r²SCANh gives Pb3BiV3O12 in Cc, monoclinic a lattice parameter a of 10.780 Å, a lattice parameter b of 15.239 Å, a lattice parameter c of 9.327 Å and a β of 125.29 deg. BEEF-vdW predicts that Cd2SnO4 in Pbam has a lattice parameter a of 5.675 Å, a lattice parameter b of 10.145 Å and a lattice parameter c of 3.254 Å. When it is measured, a = 5.546, b = 9.888, c = 3.193 Å (diffraction, on the paper's own axes). GGA-PBE predicts that Ag2In2GeSe6 in Cc has a lattice parameter a of 13.026 Å, a lattice parameter b of 7.679 Å, a lattice parameter c of 12.961 Å and a β of 109.38 deg. Experimentally, it has a = 12.692, b = 7.492, c = 12.644 Å (on the paper's own axes). r²SCAN+D4 predicts that A15 Mo3Ga has a lattice parameter a of 4.927 Å. In the lab, Mo3Ga (Pm-3n) shows a = 4.938 Å (2 K, diffraction). OFR2 predicts that cubic Laves phase TaCo2 has a lattice parameter a of 6.652 Å. In experiments on TaCo2 (Fd-3m), a = 6.759 Å (MgCu2 type (C15), X-ray diffraction). B3LYP gives wulfenite (lead(II) molybdate) in I41/a, tetragonal a lattice parameter a of 5.528 Å and a lattice parameter c of 12.332 Å. In experiments on it, a = 5.41, c = 12.08 Å. rVV10 predicts that chromic sulfate in R-3, rhombohedral has a lattice parameter a of 8.161 Å and a lattice parameter c of 22.225 Å. Experimentally, Cr2(SO4)3 (R-3) has a = 8.132, c = 21.943 Å (hexagonal). rVV10 gives diopside (calcium magnesium metasilicate) a lattice parameter a of 9.843 Å, a lattice parameter b of 8.959 Å, a lattice parameter c of 5.304 Å and a β of 105.75 deg. Measurements on it find a = 9.752, b = 8.926, c = 5.248 Å (powder XRD, on the paper's own axes).